Calculated properties

Compound  Symmetry  experimental value  Functional  Shear modulus μ [GPa]  Young's modulus E [GPa]
Ti2MoGe2  P4/mbm  -  PBEsol  96  243
Ti2CN  R-3m  Ti2CN (alloy, Fm-3m): Young's modulus 430 GPa (sound velocity)  r2SCAN  209  502
rhombohedral Sb<sub>2</sub>Se<sub>2</sub>S  R-3m  -  r2SCAN  16  40
tetragonal PdTe  P4<sub>2</sub>/mmc  -  r2SCAN  11  31
tetragonal SrIr<sub>2</sub>In<sub>2</sub>  I4/mmm  -  r2SCAN+rVV10  35  94
trigonal TiVGaC  P-3m1  -  r2SCAN  129  309
monoclinic Ag<sub>2</sub>Mg<sub>2</sub>TeO<sub>6</sub>  C2/m  -  r2SCAN+rVV10  30  80
monoclinic Ba<sub>5</sub>Te<sub>3</sub>I<sub>3</sub>  C2/m  -  r2SCAN  11  28
D023-ZrGa3  I4/mmm  -  LDA  82  199
YNiGe  Pnma  -  r2SCAN  63  160
orthorhombic Sc<sub>2</sub>GeO<sub>5</sub>  Amm2  -  r2SCAN  68  181
tetragonal IrIn<sub>5</sub>  I4/mcm  -  r2SCAN  28  75
In4GeSb2Te  I-42m  -  r2SCAN+rVV10  21  56
CaZrN2  R-3m  -  r2SCAN  133  319
V3Fe  Pm-3n  -  PBEsol  104  272
monoclinic BaLaF<sub>5</sub>  P2<sub>1</sub>/c  -  r2SCAN  29  76